Calculated properties

crystal	symmetry	system	functional	remark	result	experiment
Sn5S7Se3	No. 156	-	PET-OMat-S+D3(BJ) (machine-learned potential)	-	isotropic shear modulus μ (Hill approximation) 19.98 GPa; Young's modulus (Voigt–Reuss–Hill average) 50.68 GPa; single-crystal elastic constant C11 122.8 GPa; single-crystal elastic constant C12 34.23 GPa; single-crystal elastic constant C13 15.02 GPa; single-crystal elastic constant C33 31.09 GPa	-
LuNi2B2C (lutetium nickel borocarbide)	No. 139	-	DFT-PBEsol	doubtful	density of states within about 0.4 eV of the Fermi energy 0.388 states/eV per atom	-
C40 tungsten silicide (0001)	-	slab thickness = 6.6 Å	DFT-r2SCAN	-	workfunction 4.3 eV	WSi2 (I4/mmm): work function = 4.62 eV
Ti5C2N3	No. 139	-	DFT-PBE	-	density of states within about 0.4 eV of the Fermi energy 0.346 states/eV per atom	-
orthorhombic disilver selenide	-	S incorporated on the Se sublattice (S_Se), 1 in every 8 substituted	DFT-PBEsol	-	substitution energy 0.1 eV	-
Ge (germanium)	-	(001)-oriented surface, d_slab = 10.0 Å, hydrogen termination	DFT-PBEsol	-	theoretical energy band gap 1.1 eV	-
ZnO (zinc monoxide)	No. 216	(110)-oriented surface, slab thickness = 9.7 Å	HSE06@PBE	-	theoretical energy band gap 2.8 eV	bulk ZnO (zinc blende, F-43m): band gap = 3.27 eV
ε-indium(II) selenide	-	freestanding sheet, 2-layer	PBE+D3(BJ)	-	electron affinity 4.6 eV	InSe (layered, R3m): electron affinity = 4.45 eV (few layers)
Ga2AlAs3	No. 6	neutral vacancy on the Al sublattice (V_Al) (site 2 of 2), 24-site supercell, all Δμ = 0 relative to the elemental phases	PET-OMAD-S+D3(BJ) (machine-learned potential)	-	defect formation energy 3.4 eV	-
MnZnS2	No. 8	-	DFT-PBE	-	maximum spin magnetic moment on a single atom 3.893 μ_B	-
rock-salt YN	Fm-3m	(001) surface, 7.3 Å film	PET-OMat-S (machine-learned potential)	-	surface formation energy 1.0 J m-2	-
Zr3RhCu2 (100)	No. 65	slab thickness = 9.1 Å	DFT-PBEsol	-	surface formation energy 1.7 J m-2	-
Cd5S2Se2Te (100)	No. 44	slab thickness = 8.6 Å	PET-OMAD-S (machine-learned potential)	-	surface formation energy 0.3 J m-2	-
PdSi (palladium monosilicide)	No. 129	(001)-oriented surface, slab thickness = 5.0 Å	DFT-r2SCAN	doubtful	density of states within about 0.2 eV of the Fermi energy 0.265 states/eV per atom	-
Sc2ZrAs2Se2	No. 47	neutral Se self-interstitial (Se_i), 28-site supercell, all Δμ = 0 relative to the elemental phases	DFT-PBEsol	-	defect formation energy -0.1 eV	-
YSc5N6	No. 10	-	DFT-HSE06	-	theoretical energy band gap 0.9 eV	-